Computed values

We ran DFT-PBEsol on TaWNb₂P₄ [Fmm2] (remark: without LO-TO splitting) and found that its highest optical phonon frequency at Γ is 419 1/cm.
We ran DFT-r2SCAN on BaScGeF [P4/nmm] (remark: doubtful) and found that its electron band mass is 2.37 m0.
We ran DFT-PBEsol on K₂CsNbO₄ [I4̄] and found that its static dielectric constant ε_0 is 6.2.
When K2Cs2SSe [P4mm] is calculated with DFT-r2SCAN, the median optical excitation energy is 5.697 eV.
We ran vdW-DF on MgY₂Cu [P4mm] and found that its electronic density of states near the Fermi level (within about 0.2 eV) is 1.303 states/eV per atom and its mean Fermi velocity ⟨v_F⟩ is 2.964 10⁵ m/s.
When Tl₃VSe₄ [I4̄3m] is calculated with PET-OMat-S (machine-learned potential), the volume per atom is 31.0 Å³/atom.
When Ag2GeS3 [Cc] is calculated with DFT-HSE06, the theoretical E_g is 1.57 eV. Measurements on Ag2GeS3 (Cmc21) find a band gap of 1.98 eV (optical absorption edge).
We ran SOGGA on Lu₃Zr [Pm3̄m] and found that its volume per atom is 25.5 Å³/atom.
When Y₃Pd₂Cu [P4/mmm] is calculated with DFT-PBEsol, the volume per atom is 20.6 Å³/atom.
We ran DFT-HSE06 on Sn₂TeS₂ [C2/m] and found that its electronic density of states near the Fermi level (within about 0.4 eV) is 0.383 states/eV per atom.
We ran r²SCAN+D3(BJ) on Cd₂Al₂Se₃Te₂ [P3̄m1] and found that its volume per atom is 27.1 Å³/atom.
When BiSO [I4/mmm] is calculated with BEEF-vdW, the theoretical minimum direct band gap is 0.900 eV.